BiSr2F (No. 64); hybrid DFT (HSE06); calculated direct gap E_g^dir: 1.12 eV; calculated band gap with SOC: 0.54 eV; calculated smallest same-k valence-to-conduction gap with SOC: 0.84 eV
Ga4NdNaSe8 (No. 70); r2SCAN+rVV10 (remark: 4f levels left out); calculated direct gap E_g^dir: 1.82 eV
TbTl2LiCl6 (No. 14); hybrid DFT (HSE06) (remark: 4f levels left out); calculated direct gap E_g^dir: 5.33 eV; calculated band gap with SOC: 4.93 eV; calculated smallest same-k valence-to-conduction gap with SOC: 5.04 eV
HfPoSe4 (No. 10); hybrid DFT (HSE06); calculated direct gap E_g^dir: 1.72 eV; calculated band gap with SOC: 0.98 eV; calculated smallest same-k valence-to-conduction gap with SOC: 0.98 eV
K3RbCs2F6 (No. 12); hybrid DFT (HSE06); calculated direct gap E_g^dir: 7.76 eV; calculated band gap with SOC: 7.68 eV
Au2AgCsSe2 (No. 12); hybrid DFT (HSE06); calculated direct gap E_g^dir: 2.43 eV; calculated band gap with SOC: 2.05 eV; calculated smallest same-k valence-to-conduction gap with SOC: 2.31 eV
Hg2Ge2AsP3 (C2); hybrid DFT (HSE06); calculated direct gap E_g^dir: 0.49 eV; calculated band gap with SOC: 0.47 eV; calculated smallest same-k valence-to-conduction gap with SOC: 0.47 eV
MoF3 (No. 167); GW (G0W0 from r2SCAN); calculated direct gap E_g^dir: 5.11 eV; calculated band gap with SOC: 4.86 eV; Z(VBM): 0.76; quasi-particle pole strength at the conduction band bottom: 0.77
Nd3Si2S8Br (No. 15); hybrid DFT (HSE06) (remark: 4f levels left out); calculated direct gap E_g^dir: 3.66 eV
TiTcCoSn (F-43m); hybrid DFT (HSE06); calculated direct gap E_g^dir: 0.79 eV
ZnMgSeS (No. 160); hybrid DFT (HSE06); calculated direct gap E_g^dir: 3.03 eV; calculated band gap with SOC: 2.90 eV; calculated smallest same-k valence-to-conduction gap with SOC: 2.90 eV
Bi2O2ICl (No. 99); r2SCAN+rVV10; calculated direct gap E_g^dir: 2.37 eV; calculated band gap with SOC: 1.44 eV; vs experiment: Bi2O2ICl (alloy, P4/nmm): band gap 1.86 eV (optical absorption edge)
ZnCa2P2 (No. 14); hybrid DFT (HSE06); calculated direct gap E_g^dir: 1.94 eV; calculated band gap with SOC: 1.93 eV
AgHBr3 (No. 2); hybrid DFT (HSE06); calculated direct gap E_g^dir: 2.35 eV; calculated band gap with SOC: 2.29 eV
NbFeLi4O6 (No. 5); hybrid DFT (HSE06); calculated direct gap E_g^dir: 3.83 eV
Hg2MgRb3F9 (No. 164); hybrid DFT (HSE06); calculated direct gap E_g^dir: 3.91 eV; calculated band gap with SOC: 3.71 eV; calculated smallest same-k valence-to-conduction gap with SOC: 3.79 eV
Sc3LiNa2Se6 (No. 12); hybrid DFT (HSE06); calculated direct gap E_g^dir: 2.85 eV; calculated band gap with SOC: 2.00 eV; calculated smallest same-k valence-to-conduction gap with SOC: 2.81 eV
C22H19NOSe (No. 1); r2SCAN+rVV10; calculated direct gap E_g^dir: 2.32 eV
KRb2Cs3As2 (No. 156); hybrid DFT (HSE06); calculated direct gap E_g^dir: 0.74 eV; calculated band gap with SOC: 0.47 eV
ScOF (No. 14); hybrid DFT (HSE06); calculated direct gap E_g^dir: 6.58 eV; calculated band gap with SOC: 6.54 eV
V2OF4 (No. 15); hybrid DFT (HSE06); calculated direct gap E_g^dir: 2.93 eV
LiCs2Cl3 (No. 15); r2SCAN+rVV10; calculated direct gap E_g^dir: 5.70 eV
Rh2CsF7 (No. 15); hybrid DFT (HSE06); calculated direct gap E_g^dir: 3.18 eV; calculated band gap with SOC: 3.17 eV
YGdBr3 (No. 12); r2SCAN+rVV10; calculated direct gap E_g^dir: 0.59 eV